First-principles data

- MnHgC₄N₄S₄ (I-4): r2SCAN largest spin moment on one atom 4.125 μB
- (110) Cs₂KCrBr₆ surface (Fm-3m), slab thickness = 15.7 Å: HSE06 largest spin moment on one atom 3.023 μB
- Ge₂OF₄ (Cc), neutral F vacancy (V_F) (site 1 of 4), 28-site supercell: TASK (remark: doubtful: differences from other cells or methods may come from unequal k-meshes, smearings or other settings) largest spin moment on one atom 0.433 μB
- (11-20) CsMnVCl₆ surface (P312), slab thickness = 6.3 Å: r²SCAN+rVV10 largest spin moment on one atom 4.392 μB
- (110) MgNiN surface (P4/mmm), slab thickness = 11.0 Å: LDA (remark: doubtful) largest spin moment on one atom 0.240 μB
- Sr₂FeNbO₆ (P2₁/c): PBEsol+U (remark: not the ground state) largest spin moment on one atom 4.107 μB
- Cs2CaMnF6 (Fm-3m): r2SCAN largest spin moment on one atom 4.457 μB
- (110) zircon-type TmVO₄ surface, slab thickness = 7.5 Å: r2SCAN (remark: doubtful: the cell isn't fully relaxed) largest spin moment on one atom 1.960 μB
- (100) U₃O₈ surface (Cmmm), slab thickness = 3.5 Å: r2SCAN (remark: doubtful: the cell isn't fully relaxed) largest spin moment on one atom 0.862 μB
- HgZn₂Se₂Te (P3m1), Fe atom occupying a Zn lattice site (Fe_Zn) (next to 4 Se), 1-in-8 replacement: r²SCAN+rVV10 largest spin moment on one atom 3.441 μB
- MgNi2O4 (I41/amd): TASK largest spin moment on one atom 0.857 μB
- ReCr₂O₆ (P4₂/mnm): HSE06 largest spin moment on one atom 2.603 μB; vs lab value: ordered moment 1.63 μB (for Cr, 2 K, neutron powder diffraction)